ZrMgN2 (P3m1); PET-MAD-S 1.6 (machine-learned potential); lowest optical phonon at the zone centre (negative if imaginary) 153.2 cm⁻¹
Pb3Ge2Sn (I-4m2); r2SCAN; volume 34.0 Å³ per atom
tantalum phosphide (I41md), under uniaxial strain of -1% in the [001] direction; LDA; energy relative to the unstrained cell 1.265 meV/atom; uniaxial stress, positive in tension -2.413 GPa
Sr2Bi2O2Se3 (C2/m); PET-OMAD-S (machine-learned potential); volume 23.9 Å³ per atom [experiment: Sr2Bi2O2Se3 (P21/c): volume 24.33 Å³/atom (295 K, diffraction)]